DFT results

Within PET-OMat-S (machine-learned potential), Cs2Ge2Cl3Br3 (space group P-4m2) (remark: without LO-TO splitting) is found to have a highest Γ-point phonon frequency of 174 cm-1.
WTeO6 (space group P4/mmm) (at 15 GPa) was studied in DFT-r2SCAN, where its volume equals 12.7 Å³ per atom.
Within DFT-PBE, Zn4TeSe3 (space group P-43m) (at 2 GPa) is found to have a m_e* of 0.09 m_0.
Al2NP (space group P3m1) (-3% biaxial strain in the (0001) plane) was studied in optB88-vdW, where its elastic strain energy equals 21.84 meV atom⁻¹ and its avg. in-plane stress (+ = tension) equals -7.770 GPa.
Zr2Mn3Ge (space group Ama2) was studied in DFT-PBE, where its volume equals 15.1 Å³ per atom.
Cu2ZnSnSe4 (space group I-42m) (-1.6% biaxial strain in the (110) plane) was studied in MACE-MPA-0 (machine-learned potential), where its volume equals 23.5 Å³ per atom. As measured, unstrained Cu2ZnSnSe4 (I-42m) has a volume of 22.93 Å³/atom (diffraction).
Na2LiS3 (space group Amm2) (-2% biaxial strain in the (001) plane) was studied in DFT-PBE, where its calculated lowest direct band-gap energy E_dir equals 1.655 eV.
Co2HfWO8 (space group Amm2) was studied in DFT-PBE (remark: not the ground state), where its formation energy equals -1.70 eV atom⁻¹.